Computed values

orthorhombic RbLuPtTeO7 in Ima2 by DFT (PBEsol) -> V/N 13 Å³ per atom
EuTa2S6 in C2/c by r2SCAN meta-GGA -> V/N 22 Å³ per atom
monoclinic FeAl in P2_1/m by r2SCAN meta-GGA -> V/N 13 Å³ per atom; vs expt.: FeAl (Pm-3m): volume 12.32 Å³/atom (diffraction)
WTe2 in Pnnm by r2SCAN+rVV10 -> V/N 24 Å³ per atom
triclinic YPtTiTe5 in P-1 by r2SCAN+rVV10 -> V/N 29 Å³ per atom
rhombohedral Ta6Co6Be in R-3m by r2SCAN meta-GGA -> V/N 13 Å³ per atom
WCrTc2 in Fm-3m by r2SCAN meta-GGA -> V/N 14 Å³ per atom
rhombohedral SrSn4 in R-3m by r2SCAN+rVV10 -> V/N 34 Å³ per atom; vs expt.: SrSn4 (Cmcm): volume 28.32 Å³/atom (293 K, diffraction)
orthorhombic Ge5Se4S in Pnma by r2SCAN+rVV10 -> V/N 23 Å³ per atom
trigonal HgI2 in P-3m1 by r2SCAN+rVV10 -> V/N 36 Å³ per atom; vs expt.: HgI2 (P42/nmc): volume 39.46 Å³/atom (diffraction)
GaSb3O6 in Cc, no spin by r2SCAN+U+rVV10 -> V/N 15 Å³ per atom
fluorite-type SrCl2 in Fm-3m by r2SCAN meta-GGA -> V/N 29 Å³ per atom; vs expt.: volume 28.30 Å³/atom (diffraction)
orthorhombic Cr3Ni3Pd in Cmcm by r2SCAN meta-GGA -> V/N 12 Å³ per atom
rhombohedral Mn2Ti3N5 in R-3m by r2SCAN+U -> V/N 10 Å³ per atom
cubic Nb3CrMn2C in Fd-3m by r2SCAN meta-GGA -> V/N 14 Å³ per atom
monoclinic Ba2Mg3O5 in C2/m by r2SCAN meta-GGA -> V/N 14 Å³ per atom
monoclinic SrBiFe3O7 in P2_1 by r2SCAN+U -> V/N 15 Å³ per atom
rhombohedral Cd2AlAsS2 in R3m by r2SCAN+rVV10 -> V/N 24 Å³ per atom
triclinic PbNi4O8 in P-1 by HSE06 hybrid DFT -> V/N 13 Å³ per atom
monoclinic HgCdO2 in P2_1/c by r2SCAN+rVV10 -> V/N 14 Å³ per atom; vs expt.: HgCdO2 (C2/m): volume 15.04 Å³/atom (diffraction)
monoclinic Cd3IrO6 in P2/c by r2SCAN meta-GGA -> V/N 12 Å³ per atom
orthorhombic HfTaBC in Cmcm by r2SCAN meta-GGA -> V/N 12 Å³ per atom
tetragonal MnCo3Al4 in P4/mmm by r2SCAN meta-GGA -> V/N 12 Å³ per atom
tetragonal Ta2PtSn3 in P4/mmm by r2SCAN meta-GGA -> V/N 22 Å³ per atom
triclinic V3NiSb5 in P-1 by r2SCAN+rVV10 -> V/N 21 Å³ per atom
Hf3Te5 in C2/m, no spin by r2SCAN+rVV10 -> V/N 29 Å³ per atom
monoclinic LiB2H7 in C2 by r2SCAN meta-GGA -> V/N 9 Å³ per atom
triclinic LaAu2InO4 in P-1 by r2SCAN meta-GGA -> V/N 15 Å³ per atom
hexagonal ScMoCrMn3 in P6_3mc by r2SCAN meta-GGA -> V/N 15 Å³ per atom
triclinic Cu2Mo2S5 in P-1 by r2SCAN+rVV10 -> V/N 17 Å³ per atom
monoclinic Bi2CuCoO6 in P2_1/m by r2SCAN+U+rVV10 -> V/N 13 Å³ per atom
monoclinic SrCaScRuO6 in P2_1 by r2SCAN meta-GGA -> V/N 12 Å³ per atom